Cu$_2$Pt [Cmcm] by HSE06 -> electronic density of states near the Fermi level (within about 0.2 eV) 0.186 states/eV per atom
ScRhTe [F$\bar{4}$3m] by optB86b-vdW -> wavenumber of the lowest-lying optical phonon at the Brillouin zone centre (negative if imaginary) 170.8 cm⁻¹
MgBeGe$_2$As$_2$P$_2$ [C2] by PBEsol -> cell volume per atom 21 Å³ per atom
ScHfZnIn [P4mm] by PET-OMat-S (machine-learned potential) -> cell volume per atom 20 Å³ per atom
Mo$_2$BSi [P6$_3$/mmc] by rev-vdW-DF2 -> electronic density of states near the Fermi level (within about 0.2 eV) 0.472 states/eV per atom
LaNi2P2 [I4/mmm], +1% biaxial strain in the (001) plane by r2SCAN -> ρλ figure of merit for c-axis transport 12.81 10⁻¹⁶ Ω m², energy relative to the unstrained structure 1.933 meV per atom, ⟨σ$_∥$⟩ (tension positive) 2.095 GPa
Be2Si2P3As [C2] by N12 -> computed E$_g$ (direct) 1.177 eV
4H-SnS$_2$ [P6$_3$mc], (0001) biaxial strain, ε$_∥$ = +4.5%, ε$_⊥$ = 0 by DD-RSH-CAM -> computed E$_g$ 2.1 eV; vs lab value: unstrained SnS2 (4-layer polytype, P63mc): band gap = 2.22 eV (optical absorption)
Ba2Ag2SeTeF2 [P4mm], +3% biaxial strain in the (100) plane, other dimensions held by PBEsol -> wavenumber of the lowest-lying optical phonon at the Brillouin zone centre (negative if imaginary) 33.14 cm⁻¹
Ba$_3$Lu$_4$O$_9$ [R$\bar{3}$] by SCAN+rVV10 (remark: doubtful: it includes the strain energy of another functional's geometry) -> formation energy -3.6 eV per atom
CsRbLi$_2$Zn$_2$O$_4$ [C222] by r2SCAN -> unit-cell edge length a 4.990 angstrom, unit-cell edge length b 11.75 angstrom, c-axis lattice parameter 4.990 angstrom, D$_{calc}$ 4.849 g/cc, mean nearest-neighbour distance 2.233 angstrom, shortest center-to-vertex distance in the Cs coordination polyhedron 3.207 angstrom
Rb2ZnGeSe4 [I-42m], -3% biaxial strain in the (100) plane by BEEF-vdW -> cell volume per atom 29 Å³ per atom
Hf4GeSn3 [P-43m], on the lattice of Pb4GeSn3 by r2SCAN -> computed E$_g$ 0.4 eV
Hg$_2$MgZn$_3$S$_6$ [Cm] by PBEsol -> bulk modulus 67 GPa
IrPt$_4$Al$_5$ [P4/m] by PBEsol+SOC -> computed E$_g$ 0.0 eV
zircon-type ScVO$_4$ by optB88-vdW -> computed E$_g$ 2.5 eV; vs lab value: optical gap = 3.49 eV (77 K, lowest band of the luminescence excitation spectrum)
Zr4InB2S [P-6m2] by LDA -> electronic density of states near the Fermi level (within about 0.2 eV) 0.498 states/eV per atom
Mg2V2O7 [P-1], +1.6% uniaxial strain along [100], other dimensions held by PBEsol (remark: without LO-TO splitting) -> highest phonon wavenumber at q = 0 (without LO–TO splitting) 1015 cm⁻¹
BAl$_2$N$_3$ [Cc], (100) biaxial strain, ε$_∥$ = +2%, ε$_⊥$ = 0 by LMBJ -> computed E$_g$ (direct) 4.788 eV
CuAl$_5$ [Pmmm] by PET-OMAD-S (machine-learned potential) -> formation energy 0.0 eV per atom
Si$_5$GeSn$_4$ [I$\bar{4}$m2], at a pressure of 4 GPa by HSE06 (remark: without LO-TO splitting) -> highest phonon wavenumber at q = 0 (without LO–TO splitting) 394 cm⁻¹
InGa$_2$P$_2$As [Cm] by r2SCAN -> average electron effective mass 0.08 mₑ
SiO2 [C2], -1.5% uniaxial strain along [100] by r2SCAN -> wavenumber of the lowest-lying optical phonon at the Brillouin zone centre (negative if imaginary) 44.83 cm⁻¹, average ε$_∞$ 1.979, orientationally averaged refractive index in the long-wavelength limit 1.407; vs lab value: unstrained SiO2 (amorphous, fused quartz): refractive index = 1.46 (visible); unstrained SiO2 (phase not stated): electronic permittivity = 2.37
Li$_2$CrO$_2$ [P$\bar{3}$m1] by MACE-MPA-0 (machine-learned potential) (remark: not the ground state) -> wavenumber of the lowest-lying optical phonon at the Brillouin zone centre (negative if imaginary) 84.49 cm⁻¹